compound; symmetry; system; method; remark; result; measured
AlGa2B3N6; R3; -; DFT (LDA); -; calculated minimum vertical band gap 2.165 eV; -
wurtzite GaP; P63mc; -0.8% uniaxial strain along [0001]; HSE06@PBE; -; calculated minimum vertical band gap 2.083 eV; GaP (wurtzite, P63mc): band gap 2.13 eV (nanostructure, 4 K)
GaIn2BiSe6; R3; -; DFT-PBE; -; directionally averaged hole effective mass (harmonic mean) 0.586 mₑ; -
10H-zinc monosulfide; -; -1.5% uniaxial strain along [11-20]; DFT-PBEsol; -; average transverse strain 0.456 %; -
α-anhydrous magnesium sulfate; -; -0.75% uniaxial strain along [010]; DFT-r2SCAN; -; "lattice constant a 5.179 Å; b-axis length 7.816 Å; c 6.435 Å; ρ 3.069 g/cm3; nearest-neighbor distance averaged over all atoms 1.557 Å; shortest center-to-vertex distance in the Mg coordination polyhedron 1.997 Å"; "MgSO4 (Cmcm): a = 5.175, b = 7.876, c = 6.495 Å (300 K, diffraction, on the paper's own axes); unstrained MgSO4 (Cmcm): density 2.93 g/cm³"
ReWSSe3; P3m1; at 1 GPa; r2SCAN+rVV10; -; calculated band gap Eg 0.00 eV; -
KTaS3; R3m; at 8 GPa; DFT-r2SCAN; -; average volume per atom 21.2 A^3/atom; -
Rh5La; P6/mmm; -; PET-OMat-S (machine-learned potential); without LO-TO splitting; highest Γ-point phonon frequency 239 cm^-1; -
Sr; Fm-3m; -; DFT-PBE; -; calculated band gap Eg 0.00 eV; band gap 0 eV (a metal, no gap)
CdBe4SSe4; Imm2; -; DFT-PBEsol; -; directionally averaged hole effective mass (harmonic mean) 0.412 mₑ; -
BiCrO3; R32; -3% uniaxial strain along [0001]; DFT-PBEsol; -; frequency of the lowest Γ-point optical mode (negative values denote imaginary frequencies) 80.29 cm^-1; -
cubic vacancy-ordered double perovskite rubidium hexaiodotellurate(IV); -; -; vdW-DF; -; calculated band gap Eg 1.22 eV; Rb2TeI6 (P4/mnc): optical gap 1.46 eV (300 K, diffuse reflectance)